Simulation summary

GFN1-xTB (tight binding) run on ordered Si0.5Ge0.5 in P21/m, monoclinic, +1.2% biaxial strain in the (001) plane finished: volume per atom = 23 Å³/atom
r²SCAN+rVV10 run on C in Fd-3m, cubic finished: volume per atom = 6 Å³/atom [lab value: volume 5.67 Å³/atom (313 K, diffraction)]
PET-MAD-S 1.6 (machine-learned potential) run on KCu3S2 in C2/m, monoclinic finished: volume per atom = 18 Å³/atom [lab value: volume 18.23 Å³/atom (diffraction)]
SevenNet-0 (machine-learned potential) run on Na3BS3 in C2/c, monoclinic finished: volume per atom = 21 Å³/atom [lab value: volume 20.90 Å³/atom (diffraction)]